Calculated properties

Formula; Symmetry; Case; expt.; Method; Remark; Result
MgTiCu4In2; P4/mmm; -; -; DFT (r2SCAN); -; "cell parameter a 4.428 Å; unit cell dimension c 6.227 Å"
TiCo2NiSi2; P21/m; -; -; mBEEF; doubtful: it includes the strain energy of another functional's geometry; E_f -0.60 eV per atom
MgYSc4; P4/mmm; -; -; DFT (PBEsol); -; K0 50 GPa
manganese antimonide (MnSb₂); Pa3̄; -; MnSb2 (Pnnm): ordered moment = 2.7 μB (for Mn, 4 K, powder neutron diffraction); DFT (PBEsol); -; "DOS within ~0.4 eV of EF 0.579 states/eV per atom; near-EF spin polarization -41.38 %; largest atomic spin magnetic moment 3.166 μB"
4Hb-TaS₂; P6₃/mmc; nitrogen substituting for sulfur (site 1 of 2), 1 in 24; -; MACE-MPA-0 (machine-learned potential); doubtful: it includes the strain energy of another functional's geometry; substitution energy E_sub 0.16 eV
Sc-Pt-Ga compound Sc₂Pt₂Ga; Immm; silicon substituting for gallium, 1 in 6; -; DFT (r2SCAN); -; "cell parameter a 4.224 Å; length of lattice vector b 5.475 Å; unit cell dimension c 7.819 Å; average distance from the dopant site to its 4 nearest neighbors 2.518 Å; atomic volume change ΔΩ/Ω0 -0.389 %"
HfZrC; P3m1; (11-20) surface, 6.5 Å film; -; DFT (PBEsol); -; workfunction 3.21 eV
Pt-Ni compound Pt₁₃Ni₃; Amm2; -; -; hybrid DFT (HSE06); -; "DOS within ~0.4 eV of EF 0.625 states/eV per atom; near-EF spin polarization -15.95 %; largest atomic spin magnetic moment 1.478 μB"